Calculated properties

InBiCl6 (P312) by r2SCAN+D3(BJ) (remark: without LO-TO splitting) -> top optical phonon 263 cm-1
Cs₂NaInI₄ (#10), +1% (001) biaxial strain by PBEsol (remark: without LO-TO splitting) -> top optical phonon 107 cm-1
HfHgSe₂ (#156) by r2SCAN (remark: without LO-TO splitting) -> top optical phonon 226 cm-1
AgTlGeBr₆ (#149) by SevenNet-l3i5 (machine-learned potential) (remark: without LO-TO splitting) -> top optical phonon 199 cm-1
La₂SH₄ (#166) by LDA (remark: without LO-TO splitting) -> top optical phonon 1146 cm-1
Zn₅S₂Se₂Te (#160), +3% biaxial strain in (101̄0), no Poisson relaxation by MACE-MPA-0 (machine-learned potential) (remark: without LO-TO splitting) -> top optical phonon 276 cm-1
Sn₂S₅ (#12) by HSE06 (remark: without LO-TO splitting) -> top optical phonon 490 cm-1
Mg₂In₂O₅ (#160), uniaxial strain ε = -1.5% along [0001] by PBEsol (remark: without LO-TO splitting) -> top optical phonon 658 cm-1
YWN3 (R3c), -3% uniaxial strain along [11-20], other dimensions held by r2SCAN (remark: without LO-TO splitting) -> top optical phonon 1018 cm-1
ZrRhBi (#216) by PBEsol (remark: without LO-TO splitting) -> top optical phonon 196 cm-1
AuGa (#62) by HSE06 (remark: doubtful: it relaxed to a cell whose proportions differ from the given one's by over 8%; without LO-TO splitting) -> top optical phonon 201 cm-1
YGa (Cmcm) by PET-OMAD-S (machine-learned potential) (remark: without LO-TO splitting) -> top optical phonon 207 cm-1
RuCo₃Al₄ (#123) by HSE06 (remark: without LO-TO splitting) -> top optical phonon 451 cm-1
Al₆PAs₂Sb₃ (#156), -1.5% (0001) biaxial strain by r2SCAN (remark: without LO-TO splitting) -> top optical phonon 430 cm-1
Y₄AuZn (#123) by SevenNet-0 (machine-learned potential) (remark: without LO-TO splitting) -> top optical phonon 138 cm-1
Hf₂CuSn (#123) by optPBE-vdW (remark: without LO-TO splitting) -> top optical phonon 188 cm-1
GaAl₂Sb₃ (#44) by PBEsol (remark: without LO-TO splitting) -> top optical phonon 313 cm-1
PbZn₃Se₃Te (#160), keeping the CdZn₃Se₃Te lattice by r2SCAN (remark: without LO-TO splitting) -> top optical phonon 249 cm-1
CaLa₂PtAl₃Ge₂ (#38) by PBEsol (remark: without LO-TO splitting) -> top optical phonon 313 cm-1
Cu₂CdGeS₂Se₂ (#42) by PET-OMAD-S (machine-learned potential) (remark: without LO-TO splitting) -> top optical phonon 332 cm-1
Sc₃AlSi₂ (#71), +2.25% [100]/[010] shear strain by SevenNet-0 (machine-learned potential) (remark: without LO-TO splitting) -> top optical phonon 323 cm-1
SrPtTeO6 (P312), -3% biaxial strain in the (0001) plane by PBEsol (remark: without LO-TO splitting) -> top optical phonon 669 cm-1
ZrSi₄C₂Ge₃ (#44) by MACE-MPA-0 (machine-learned potential) (remark: without LO-TO splitting) -> top optical phonon 543 cm-1
TaMo₄ (#87), +2.4% (001) biaxial strain by HSE06 (remark: without LO-TO splitting) -> top optical phonon 252 cm-1
lithium thioantimonate (#121) by r2SCAN (remark: without LO-TO splitting) -> top optical phonon 380 cm-1
V₂WRu (#225), under 3 GPa by LDA (remark: without LO-TO splitting) -> top optical phonon 272 cm-1
Sn₂Ge₃C (#156), -1.2% (101̄0) biaxial strain by MACE-MPA-0 (machine-learned potential) (remark: without LO-TO splitting) -> top optical phonon 473 cm-1
chromium trichloride (#167) by MACE-MPA-0 (machine-learned potential) (remark: without LO-TO splitting) -> top optical phonon 319 cm-1
In₂ScAlAs₄ (#160) by r2SCAN (remark: without LO-TO splitting) -> top optical phonon 359 cm-1
Sr₃SSe₂ (#164), uniaxial strain ε = +1% along [11̄00] by HSE06 (remark: without LO-TO splitting) -> top optical phonon 232 cm-1
TaCo₂Ni (#123), keeping the TaRh₂Ni lattice by PET-OMat-S (machine-learned potential) (remark: without LO-TO splitting) -> top optical phonon 179 cm-1
stannite CZTSe, uniaxial strain ε = -0.8% along [110] by PET-OMAD-S (machine-learned potential) (remark: without LO-TO splitting) -> top optical phonon 223 cm-1; vs experiment: unstrained Cu2ZnSnSe4 (I-4): highest zone-centre phonon 236 cm⁻¹ (powder, Raman)